Simulation summary

Q: What does r2SCAN give for CaSi2B2O8 in Pnma?
A: The static ε_r is 7.0.
In the lab, CaSi2B2O8 (Pnma) shows a static permittivity of 6.74 (by parallel-plate capacitance, on a single crystal).

Task: estimate the r2SCAN result for Ho3CuSnS7 (holmium copper tin sulfide) in P6_3, No. 173.
Answer: static ε_r 15.5

Task: estimate the r2SCAN result for KAuF4 in I4/mcm.
Answer: static ε_r 4.2

Task: estimate the r2SCAN and HSE06 result for Gd5Lu3O12 in I212121.
Answer: static ε_r 13.6

Q: What does r2SCAN and r2SCAN+rVV10 give for MgCdSe2 (magnesium cadmium selenide) in R3m, No. 160?
A: The static ε_r is 8.0.

Q: What does r2SCAN give for Ca3Al2P4 (calcium aluminum phosphide) in Pnnm, No. 58?
A: The static ε_r is 14.1.

Task: estimate the r2SCAN+U and HSE06 result for O3-type NaCrO2.
Answer: static ε_r 8.3

Task: estimate the r2SCAN result for BaSc2F8 (barium scandium fluoride) in C2/m, No. 12.
Answer: static ε_r 12.0

Task: estimate the r2SCAN result for SrAlSiH in P3m1.
Answer: static ε_r 17.4

Q: What does r2SCAN+U and HSE06 give for Ba6Y2Fe4O15 (barium yttrium iron oxide) in P2/c, No. 13?
A: The static ε_r is 18.4.

Q: What does r2SCAN and HSE06 give for Mn(BH4)2 in P-4n2, No. 118?
A: The static ε_r is 4.9.

Task: estimate the r2SCAN result for dehydrated K-natrolite (K2Al2Si3O10).
Answer: static ε_r 9.4

Task: estimate the r2SCAN result for FeSi4As4 in P1.
Answer: static ε_r 19.2

Q: What does r2SCAN+U and HSE06 give for Cr2(SO4)3 in R-3?
A: The static ε_r is 6.1.

Q: What does r2SCAN and r2SCAN+rVV10 give for MoO3 (molybdenum oxide) in Pc, No. 7?
A: The static ε_r is 21.2.
When MoO3 (Pnma) is measured, the static permittivity is 17 (at 1 kHz).

Task: estimate the r2SCAN result for MgZnSeS in P3m1, No. 156.
Answer: static ε_r 7.8